Calculated properties

Within PET-OMat-S (machine-learned potential), CdAl4As4Se (R3m) is found to have an elastic constant C44 of 29.36 GPa, a Poisson's ratio (Hill average) of 0.268, a longitudinal speed of sound in a polycrystal of 5.148 km/s, a transverse speed of sound in a polycrystal of 2.901 km/s and an elastic Debye temperature of 330.4 K.
Within PET-OMat-S (machine-learned potential), HfMo2C2N (P3m1) (remark: doubtful: the cell is unstable against strain in DFT) is found to have an elastic constant C44 of 40.63 GPa, a Poisson's ratio (Hill average) of 0.385, a longitudinal speed of sound in a polycrystal of 5.478 km/s, a transverse speed of sound in a polycrystal of 2.366 km/s and an elastic Debye temperature of 356.3 K.
Within PET-OMat-S (machine-learned potential), Al4PAs2Sb (I-42m) is found to have an elastic constant C44 of 48.94 GPa, a Poisson's ratio (Hill average) of 0.259, a Vickers hardness (empirical estimate) of 5.631 GPa, a longitudinal speed of sound in a polycrystal of 5.721 km/s, a transverse speed of sound in a polycrystal of 3.261 km/s and an elastic Debye temperature of 372.6 K.
Within PET-MAD-S 1.6 (machine-learned potential), B3N2P (I-4m2) is found to have an elastic constant C44 of 303.4 GPa, a Poisson's ratio (Hill average) of 0.174, a Vickers hardness (empirical estimate) of 31.72 GPa, a longitudinal speed of sound in a polycrystal of 12.63 km/s, a transverse speed of sound in a polycrystal of 7.937 km/s and an elastic Debye temperature of 1324 K.
Cu6MgAl (P-6m2) was studied in PBEsol, where its elastic constant C44 equals 44.05 GPa, its Poisson's ratio (Hill average) equals 0.339, its longitudinal speed of sound in a polycrystal equals 5.199 km/s, its transverse speed of sound in a polycrystal equals 2.566 km/s and its elastic Debye temperature equals 371.3 K.
Cu2TeI6 (R-3) was studied in PET-MAD-S 1.6+D3(BJ) (machine-learned potential), where its elastic constant C44 equals 6.08 GPa and its Poisson's ratio (Hill average) equals 0.274.
Within PBEsol, RbNa5P2 (P3m1) is found to have an elastic constant C44 of 9.08 GPa, a Poisson's ratio (Hill average) of 0.253, a longitudinal speed of sound in a polycrystal of 3.923 km/s, a transverse speed of sound in a polycrystal of 2.256 km/s and an elastic Debye temperature of 250.1 K.
Mn3CdN (Pm-3m) was studied in HSE06 (remark: not the ground state), where its elastic constant C44 equals 73.22 GPa, its largest spin moment on one atom equals 3.919 μB, its Poisson's ratio (Hill average) equals 0.238, its longitudinal speed of sound in a polycrystal equals 5.212 km/s, its transverse speed of sound in a polycrystal equals 3.055 km/s and its elastic Debye temperature equals 411.5 K.
BaPbI (R-3m) was studied in rev-vdW-DF2, where its elastic constant C44 equals 8.96 GPa and its Poisson's ratio (Hill average) equals 0.303.
Within PBEsol, Ta2CrRu (Fm-3m) is found to have an elastic constant C44 of 85.94 GPa, a Poisson's ratio (Hill average) of 0.313, a longitudinal speed of sound in a polycrystal of 5.378 km/s, a transverse speed of sound in a polycrystal of 2.805 km/s and an elastic Debye temperature of 379.7 K.
Sc2HfNbGe2 (P-4m2) was studied in MACE-MPA-0 (machine-learned potential), where its elastic constant C44 equals 51.26 GPa, its Poisson's ratio (Hill average) equals 0.308, its longitudinal speed of sound in a polycrystal equals 4.710 km/s, its transverse speed of sound in a polycrystal equals 2.481 km/s and its elastic Debye temperature equals 305.5 K.
Ga5AsSb4 (I-4m2) was studied in PBEsol, where its elastic constant C44 equals 39.92 GPa, its Poisson's ratio (Hill average) equals 0.254, its Vickers hardness (empirical estimate) equals 4.804 GPa, its longitudinal speed of sound in a polycrystal equals 4.177 km/s, its transverse speed of sound in a polycrystal equals 2.398 km/s and its elastic Debye temperature equals 263.3 K.
Within PBEsol, indium antimonide (InSb) (P42/mnm) is found to have an elastic constant C44 of 15.18 GPa, a Poisson's ratio (Hill average) of 0.344, a Vickers hardness (empirical estimate) of 2.052 GPa, a longitudinal speed of sound in a polycrystal of 3.270 km/s, a transverse speed of sound in a polycrystal of 1.593 km/s and an elastic Debye temperature of 160.4 K. When InSb (F-43m) is measured, the Poisson's ratio is 0.298 (isotropic average of measured elastic constants), the Knoop hardness is 220 kgf/mm² (25 g load, orientation-dependent), the longitudinal speed of sound is 3.59 km/s (293 K), the transverse speed of sound is 1.91 km/s (293 K) and the Debye temperature is 206 K (calorimetric).
Within PET-MAD-S 1.6 (machine-learned potential), CaInN (P4/nmm) is found to have an elastic constant C44 of 55.93 GPa, a Poisson's ratio (Hill average) of 0.244, a longitudinal speed of sound in a polycrystal of 5.154 km/s, a transverse speed of sound in a polycrystal of 2.999 km/s and an elastic Debye temperature of 375.3 K.
K3O4F (I4/mmm) was studied in SevenNet-l3i5 (machine-learned potential), where its elastic constant C44 equals 7.49 GPa, its Poisson's ratio (Hill average) equals 0.267, its longitudinal speed of sound in a polycrystal equals 3.928 km/s, its transverse speed of sound in a polycrystal equals 2.213 km/s and its elastic Debye temperature equals 276.1 K.
Within PET-OMat-S (machine-learned potential), Hf6NiGe2 (P-62m) is found to have an elastic constant C44 of 77.86 GPa, a Poisson's ratio (Hill average) of 0.289, a longitudinal speed of sound in a polycrystal of 4.129 km/s, a transverse speed of sound in a polycrystal of 2.250 km/s and an elastic Debye temperature of 279.5 K.
Within MACE-MPA-0 (machine-learned potential), LiCa2BiO (P4/mmm) is found to have an elastic constant C44 of 47.81 GPa, a Poisson's ratio (Hill average) of 0.188, a longitudinal speed of sound in a polycrystal of 4.550 km/s, a transverse speed of sound in a polycrystal of 2.822 km/s and an elastic Debye temperature of 337.2 K.
In3GaSb4 (P-4m2) was studied in PBEsol, where its elastic constant C44 equals 27.79 GPa, its Poisson's ratio (Hill average) equals 0.293, its Vickers hardness (empirical estimate) equals 3.230 GPa, its longitudinal speed of sound in a polycrystal equals 3.593 km/s, its transverse speed of sound in a polycrystal equals 1.946 km/s and its elastic Debye temperature equals 201.3 K.
InGaSSe (R3m) was studied in MACE-MPA-0+D3(BJ) (machine-learned potential), where its elastic constant C44 equals 15.79 GPa and its Poisson's ratio (Hill average) equals 0.254.
Within LDA, La2Zn2AsSbO2 (P4mm) is found to have an elastic constant C44 of 12.66 GPa, a Poisson's ratio (Hill average) of 0.341, a longitudinal speed of sound in a polycrystal of 4.048 km/s, a transverse speed of sound in a polycrystal of 1.986 km/s and an elastic Debye temperature of 248.2 K.
Within PBEsol, HfPdCuIn (F-43m) is found to have an elastic constant C44 of 79.20 GPa, a Drude plasma energy (mean over directions) of 4.194 eV, a resistivity times mean free path, ρλ (mean over directions) of 15.80 10⁻¹⁶ Ω m² and a Poisson's ratio (Hill average) of 0.371.
In2Ga2AlAs5 (R3m) was studied in PBEsol, where its elastic constant C44 equals 29.69 GPa, its Poisson's ratio (Hill average) equals 0.274, its Vickers hardness (empirical estimate) equals 5.031 GPa, its longitudinal speed of sound in a polycrystal equals 4.561 km/s, its transverse speed of sound in a polycrystal equals 2.544 km/s and its elastic Debye temperature equals 289.0 K.
LaGa6Zn (P4/mmm) was studied in PET-MAD-S 1.6 (machine-learned potential), where its elastic constant C44 equals 43.73 GPa and its Poisson's ratio (Hill average) equals 0.339.
Hg5S2Se2Te (I-4m2) was studied in Stillinger-Weber (force field), where its elastic constant C44 equals 23.22 GPa, its Poisson's ratio (Hill average) equals 0.348, its longitudinal speed of sound in a polycrystal equals 3.120 km/s, its transverse speed of sound in a polycrystal equals 1.506 km/s and its elastic Debye temperature equals 166.3 K.